HfMoN<sub>2</sub> (P-6m2), +2% biaxial strain parallel to (0001) by PBEsol → density of electronic states g(E) within roughly 0.2 eV on either side of the Fermi level 0.630 states/eV per atom, strain energy 13.28 meV per atom, average of the two in-plane principal stresses (tension taken as positive) 9.876 GPa
GaSb by MACE-MPA-0 (machine-learned potential) (remark: without LO-TO splitting) → maximum zone-center phonon frequency (no LO-TO splitting) 199 1/cm [experimental value: highest zone-centre phonon 226 cm⁻¹ (by Raman scattering, on a bulk sample)]
HfTaSSe<sub>3</sub>, two-dimensional crystal by AM05 → density of electronic states g(E) within roughly 0.2 eV on either side of the Fermi level 0.327 states/eV per atom
Mg<sub>4</sub>WSiO<sub>8</sub> (P3m1) by LDA → calculated band gap E<sub>g</sub> 0.00 eV